thortveitite (Sc2Si2O7) by MACE-MPA-0 (machine-learned potential) => atomic volume 11.9 Å^3/atom; vs experiment: volume = 11.47 Å³/atom (diffraction)
GaIn4P4As (#119), under an applied pressure of 0.5 GPa by GGA-PBEsol => atomic volume 24.6 Å^3/atom
AuAgCs3Cl2Br3 (#107) by LDA => atomic volume 33.4 Å^3/atom
Ba3InN (Pm-3m) by LDA => atomic volume 32.1 Å^3/atom
K5ClI4 (Immm) by HSE => atomic volume 42.8 Å^3/atom
K2Ag2TiS4 (C222) by WC => atomic volume 24.3 Å^3/atom
GaInAuCa (#12), under an applied pressure of 3 GPa by GGA-PBEsol => atomic volume 20.3 Å^3/atom
wurtzite-derived BeSiN2 by LDA => atomic volume 8.2 Å^3/atom; vs experiment: volume = 8.36 Å³/atom (diffraction)
CoPtO2 (#166), under an applied pressure of 15 GPa by r²SCAN => atomic volume 9.8 Å^3/atom
AlNiCo2 (#123), -1% uniaxial strain parallel to [110] by HSE03 => atomic volume 11.6 Å^3/atom
Pd5PtAg2 (Immm) by r²SCAN => atomic volume 15.4 Å^3/atom
Ti2CN (Pnnm) by WC => atomic volume 9.8 Å^3/atom